Compound	Symmetry	Method	Volume at 300 K with vibrations by r2SCAN+U [Å³ per atom]	observed
RbMnBr3	P63cm	r²SCAN+U+rVV10, at 300 K with vibrations	31.70	RbMnBr3 (P63/mmc): volume 31.43 Å³/atom (diffraction)
Ti3V2O9	C2/c	r²SCAN+U, at 300 K with vibrations	10.49	-